{"compound": "Mg2SiSe4", "space_group": "I-42m", "method": "HSE", "calculated least direct gap [eV]": 3.96, "calculated band gap with spin-orbit coupling [eV]": 3.74}
{"compound": "Y2RhZn", "space_group": "P4/mmm", "method": "r²SCAN", "calculated band gap [eV]": 0.00}
{"compound": "UOBr4", "space_group": "No. 87", "method": "r2SCAN+rVV10", "mean Bader charge (U) [e]": 2.56, "mean Bader charge (O) [e]": -1.02, "mean Bader charge (Br) [e]": -0.38}
{"compound": "Ag6Se2S", "space_group": "No. 136", "method": "r²SCAN", "energy above hull [meV/atom]": 92, "cohesive energy [eV/atom]": 2.84, "density [g/cm³]": 6.63}
{"compound": "Co2RhSe4 (cobalt rhodium selenide)", "space_group": "No. 2", "method": "r²SCAN", "shear modulus [GPa]": 50.5, "Young's modulus [GPa]": 127, "Poisson ratio": 0.26, "density [g/cm³]": 7.25, "hydrostatic bulk modulus [GPa]": 86.4, "universal anisotropy index": 0.73}
{"compound": "CsK2V3F12 (cesium potassium vanadium fluoride)", "space_group": "No. 2", "method": "r2SCAN+U", "energy above hull [meV/atom]": 45, "density [g/cm³]": 3.17}
{"compound": "C10H8Cl2CuN2", "space_group": "No. 2", "method": "HSE", "sizes of the largest moments within atomic spheres (Cu) [μB]": 0.69}
{"compound": "Fe2SnBr6Cl2", "space_group": "P-3", "method": "r2SCAN+U+rVV10", "electron mass (in the ab plane) [m_e]": 5.7}
{"compound": "intermetallic Y3AgZn", "space_group": "No. 63", "method": "r²SCAN", "formation energy [eV/atom]": -0.27}
{"compound": "Ca5Ni2Sb (calcium nickel antimonide)", "space_group": "No. 140", "method": "r²SCAN", "plasma frequency [eV]": 2.13, "rms Fermi velocity [×10⁵ m/s]": 3.04, "resistivity times mean free path [×10⁻¹⁶ Ω m²]": 34.9, "lowest plasma frequency [eV]": 1.26, "highest plasma frequency [eV]": 2.46, "resistivity times mean free path along best axis [×10⁻¹⁶ Ω m²]": 27.0}
{"compound": "AcO2H2Cl", "space_group": "No. 62", "method": "r2SCAN shifted to the HSE06 gap", "refractive index at long wavelengths": 1.77, "electronic permittivity": 3.15, "refractive index at 589 nm": 1.80, "birefringence at long wavelengths": 0.013, "birefringence at 589 nm": 0.014, "Abbe number": 54}
{"compound": "intermetallic Y3PdAu2", "space_group": "No. 123", "method": "r²SCAN", "wavelength (dip in reflectance) [nm]": 450, "reflectance (dip in reflectance) [%]": 24}
{"compound": "intermetallic ErCoGa5", "space_group": "No. 123", "method": "r²SCAN", "colour CIELAB (L*)": 78, "colour CIELAB (a*)": 0.00, "colour CIELAB (b*)": -8, "colour CIELAB (C*)": 8}
{"compound": "intermetallic Zr3Nb2Ir3", "space_group": "No. 193", "method": "r²SCAN", "states at Fermi level with spin-orbit coupling [per eV per atom]": 0.83, "cohesive energy with spin-orbit coupling [eV/atom]": 6.85}
{"compound": "intermetallic TiVRhAl", "space_group": "No. 216", "method": "r²SCAN", "mean spins with what they induce (V) [μB]": 2.99}
{"compound": "CuInHfSe4 (copper indium hafnium selenide)", "space_group": "No. 74", "method": "r²SCAN", "electron effective mass [m_e]": 0.30}
{"compound": "intermetallic BaGa2Sn4", "space_group": "No. 65", "method": "r²SCAN", "states at the Fermi level per eV per atom of its element (Ba 5d)": 0.29, "states at the Fermi level per eV per atom of its element (Ga 4s)": 0.10, "states at the Fermi level per eV per atom of its element (Ga 4p)": 0.28, "states at the Fermi level per eV per atom of its element (Sn 5s)": 0.066, "states at the Fermi level per eV per atom of its element (Sn 5p)": 0.40}
{"compound": "Heusler AlHfPd2", "method": "r²SCAN", "colour CIELAB (L*)": 66, "colour CIELAB (a*)": 12, "colour CIELAB (b*)": -2, "colour CIELAB (C*)": 12}
{"compound": "NaMn3I8 (sodium manganese iodide)", "space_group": "No. 166", "method": "r2SCAN+U+rVV10", "magnetic moment [μB/atom]": 1.17}
{"compound": "intermetallic MgPtZn11", "space_group": "No. 12", "method": "r²SCAN", "mean Bader charge (Mg) [e]": 1.62, "mean Bader charge (Pt) [e]": -1.36, "mean Bader charge (Zn) [e]": -0.02}
{"compound": "Rb2SrOs2O7 (rubidium strontium osmium oxide)", "space_group": "No. 139", "method": "r²SCAN", "electron mass (in the ab plane) [m_e]": 0.58}
{"compound": "intermetallic PdAg6Au5", "space_group": "No. 12", "method": "r²SCAN", "unscreened plasma energy of free electrons [eV]": 7.60, "least unscreened plasma energy over polarisations [eV]": 7.26, "plasmonic quality −ε1/ε2 at 633 nm": 1.6, "sunlight absorbed by an opaque piece [%]": 22, "daylight through a 10 nm film [%]": 47, "width of hyperbolic range [eV]": 0.00}
{"compound": "intermetallic Ti2NbMo", "space_group": "No. 63", "method": "r²SCAN", "elastic constant (C44) [GPa]": 53.1, "elastic constant (C55) [GPa]": 6.7, "elastic constant (C66) [GPa]": 57.4}
{"compound": "Nd3MnAlS7 (neodymium manganese aluminum sulfide)", "space_group": "No. 173", "method": "r²SCAN", "distance to the next valence band of its spin [eV]": 0.00}
{"compound": "LiAgF5", "space_group": "I-4", "method": "r²SCAN", "permittivity at 633 nm (ε1)": 2.0, "permittivity at 633 nm (ε2)": 0.41}
{"compound": "Ag2SnTe2 (silver tin telluride)", "space_group": "No. 15", "system": "Sn-119 Moessbauer spectrometry", "method": "r2SCAN+rVV10", "isomer shift against CaSnO3 or SnO2 (Sn) [mm/s]": 3.59, "quadrupole splitting (Sn) [mm/s]": 0.62, "field gradient Vzz (Sn) [×10²¹ V/m²]": -6.90, "field gradient's asymmetry (Sn)": 0.70}
{"compound": "samarium manganite (SmMnO3)", "space_group": "No. 62", "experiment": "bulk modulus = 149 GPa (orthorhombic perovskite, 300 K, synchrotron powder XRD in diamond anvil cell)", "method": "r2SCAN+U", "shear modulus [GPa]": 75.2, "Young's modulus [GPa]": 196, "Poisson ratio": 0.30, "density [g/cm³]": 7.12, "hydrostatic bulk modulus [GPa]": 159, "universal anisotropy index": 0.47}
{"compound": "intermetallic CrFe3Pd12", "space_group": "No. 123", "method": "r²SCAN", "states at the Fermi level [per eV per atom]": 0.67}
{"compound": "LiRb2PO4", "space_group": "No. 36", "method": "r²SCAN", "gap slope with pressure [meV/GPa]": 169, "calculated gap slope with log volume [eV]": -6.61, "calculated least direct gap slope with log volume [eV]": -6.76, "hydrostatic bulk modulus [GPa]": 39.2}
{"compound": "PdTiTe2 (palladium titanium telluride)", "space_group": "No. 14", "method": "r2SCAN+rVV10", "mean Bader basin volume (Pd) [Å³]": 19.0, "mean Bader basin volume (Ti) [Å³]": 10.9, "mean Bader basin volume (Te) [Å³]": 34.8}
{"compound": "Mg6Pd7Al16", "space_group": "Fm-3m", "method": "r²SCAN", "electrons per atom (filled shells, Pd 4d)": 9.3, "band centre from the Fermi level (filled shells, Pd 4d) [eV]": -4.75, "electrons per atom (filled shells, Al 3p)": 2.5, "band centre from the Fermi level (filled shells, Al 3p) [eV]": -4.19}
{"compound": "Cs4RuO4 (cesium ruthenium oxide)", "space_group": "No. 12", "method": "r2SCAN+rVV10", "electron density of states mass [m_e]": 9.9, "effective density of conduction states at 300 K [per cm³]": 7.8e+20, "distance to the next conduction band of its spin [eV]": 0.64, "hole mass [m_e]": 18, "hole density of states mass [m_e]": 12, "effective density of valence states at 300 K [per cm³]": 1e+21}